[r2SCAN] AlVO4 (P-1, #2): theoretical band-gap energy = 3.49 eV
[HSE06] RbH2S3 (C2, #5): theoretical band-gap energy = 3.15 eV
[DD-r2SCANH with spin-orbit coupling] La3TaS7 (P63, #173): theoretical band-gap energy = 2.71 eV
[HSE06] La2O3 (P21/m, #11): theoretical band-gap energy = 4.78 eV; vs experiment: La2O3 (P-3m1): band gap 5.5 eV (optical edge)